Simulation summary

At the TPSSh level, orthorhombic CuGeO3 [Pmma] (-1.5% uniaxial strain along [010], other dimensions held) (remark: not the ground state) shows a magnetic moment per atom of 0.20 μ_B/atom.

According to DFT (r2SCAN), Fe$_2$Mn$_5$CoAl$_4$ [I4mm] has a DOS within ~0.4 eV of E$_F$ of 0.535 states/eV per atom, a spin polarisation of the electronic states near the Fermi level of -30.24 %, a largest normal-mode wavenumber at the simulation cell's Brillouin-zone center of 360.4 cm^-1, a largest single-site spin moment (m$_{max}$) of 3.483 μ_B and an enthalpy of mixing ΔH$_{mix}$ from the P4/mmm end members FeCo$_3$Al$_2$ and FeMn$_3$Al$_2$ of 24.89 meV per atom.

According to PET-OMat-S (machine-learned potential), Mo2In3Sb [Fmm2] (remark: without LO-TO splitting) has a highest optical phonon frequency at Γ of 212 cm^-1.

According to MACE-MPA-0 (machine-learned potential), Zr$_4$NiGe [I422] has a stiffness matrix element C44 of 48.56 GPa, a ν (Hill average) of 0.330, an isotropic aggregate V$_P$ of 4.885 km s⁻¹, a polycrystalline transverse sound velocity of 2.458 km s⁻¹ and a Debye temperature Θ$_D$ from the average sound velocity of 305.1 K.

At the DFT (r2SCAN) level, Ba3SrCaO5 [Cm] shows a volume per atom of 19.0 Å3/atom.

According to r2SCAN+D3(BJ), PdPtS$_4$Cl$_4$ [P$\bar{1}$] has an average nearest-neighbor distance around Pd (CN = 6) of 2.383 Å.

At the PBEsol+SOC level, LaLu2In3 [P4/mmm] shows a DOS within ~0.2 eV of E$_F$ of 0.589 states/eV per atom.

At the MN15 level, Cs6Au2I3Br [C2] shows a calculated electronic band gap of 4.64 eV.

At the MS-PBEl level, Ga$_4$AsSb$_3$ [Amm2] shows a formation enthalpy of -0.16 eV/atom.

At the DFT (PBEsol) level, NiAgCu$_3$ [Imm2] (biaxial ε$_∥$ = -1.5%, (001) plane) shows a volume per atom of 12.1 Å3/atom.

At the DSH level, NaBiS2 [I41/amd] shows a calculated electronic band gap of 1.02 eV. When NaBiS2 (alloy, Fm-3m) is measured, the band gap is 1.4 eV (nanostructure, optical absorption).

According to MACE-MPA-0 (machine-learned potential), CuGeNO [Pmc2$_1$] has a volume per atom of 13.9 Å3/atom.

At the DFT (r2SCAN) level, La$_2$OS$_2$ [Ibam] shows a volume per atom of 22.6 Å3/atom.

According to hybrid DFT (HSE06), HfNb5N6 [P-6m2] has a calculated electronic band gap of 0.00 eV.

At the rigid-ion Morse (force field) level, 2H-ScCuO$_2$ [P6$_3$/mmc] (-2% uniaxial strain parallel to [0001]) shows a volume per atom of 12.6 Å3/atom. Experiment gives unstrained ScCuO2 (P63/mmc) a volume of 12.77 Å³/atom (100 K, diffraction).

At the DFT (PBEsol) level, TaRh$_2$Al [P4/mmm] shows a stiffness matrix element C13 of 172.6 GPa, a stiffness matrix element C33 of 363.7 GPa, a stiffness matrix element C44 of 137.0 GPa, a ν (Hill average) of 0.287, an isotropic aggregate V$_P$ of 5.718 km s⁻¹ and a polycrystalline transverse sound velocity of 3.125 km s⁻¹.